Formula & Space group & System & Method & Volume per atom [Å3/atom] & measured \\
\hline
Rh2In2Sn & P-3m1 & - & PET-MAD-S 1.6 (machine-learned potential) & 19.2 & - \\
BaSr3O4 & Pm-3m & +2% biaxial strain in the (001) plane & HISS & 18.6 & - \\
Pt & Im-3m, no. 229 & - & r²SCAN & 15.5 & Pt (Fm-3m): volume 15.08 Å³/atom (diffraction) \\
Sc2HfRu3Si3 & Amm2 & - & r²SCAN & 15.4 & - \\
KNaMgTe2 & I-4m2, no. 119 & - & HSE & 34.2 & - \\
VSiO2 & R-3m, no. 166 & - & r²SCAN & 9.6 & - \\
SrPdF6 & Fm-3m, no. 225 & +3% biaxial strain in the (001) plane & HSE & 21.0 & - \\
PdIn2 & I4/mcm & +1.6% biaxial strain in the (100) plane & MACE-MPA-0 (machine-learned potential) & 21.5 & - \\
Na2YBiO4 & P2/m & at 2.5 GPa & GGA-PBEsol & 13.9 & - \\
ordered Sn0.6Si0.3Ge0.1 & R3m, no. 160 & - & r²SCAN & 29.1 & - \\
Ac3O4Br & P4/mmm & - & r²SCAN & 22.1 & - \\
ordered CsZnAs0.5P0.5 & C2/m, no. 12 & - & HSE & 30.0 & - \\